Calculated properties

## orthorhombic Co2NiSi2V (Pmc2_1)
GGA-PBEsol results
total magnetic moment per atom: 0.3 μB/atom

## tetragonal indium monotelluride (I4/mcm), under 6 GPa pressure
SevenNet-l3i5 (machine-learned potential) results
average volume per atom: 28 Å^3/atom
measured: InTe (Fm-3m) at ambient pressure: volume 29.22 Å³/atom (diffraction)

## tetragonal BaPd2Sb2 (P4/mmm)
GGA-PBEsol results
DOS near E_F (about ±0.2 eV): 0.395 states/eV per atom

## Ge9Si (R3m)
PET-OMAD-S (machine-learned potential) results
lowest zone-centre optic mode frequency (negative when imaginary): 44.26 cm⁻¹

## monoclinic Al3InN4 (Cm), uniaxial ε_[001] = +1%, ε_⊥ = 0
GGA-PBEsol results
m_e*: 0.23 m_0

## MnRhCd2 (Fm-3m), at 1.5 GPa
LDA (VWN) results
total magnetic moment per atom: 0.9 μB/atom

## monoclinic GeN8Si4Sn (Pm), under biaxial strain of -3% in the (001) plane
GGA-PBE results
maximum first-shell bond length around germanium: 1.858 Å
strain perpendicular to the (001) plane: 1.989 %

## monoclinic Cl3Cs2Cu2I3 (Cm)
AM05+U results
total magnetic moment per atom: 0.2 μB/atom

## In2GaAlO6 (Cm)
GGA-PBEsol results
hole effective mass m_h* harmonically averaged over directions: 2.598 m_0

## hexagonal FePt (P-6m2)
GGA-PBE results
total magnetic moment per atom: 1.6 μB/atom
measured: FePt (P4/mmm): net moment 1.7 μB/atom

## monoclinic CoNi4Ru3 (P2/m)
GGA-PBEsol results
total magnetic moment per atom: 0.3 μB/atom

## monoclinic Cu5In3O4 (Pm), under 6 GPa pressure
GGA-PBEsol results
DOS near E_F (about ±0.4 eV): 0.205 states/eV per atom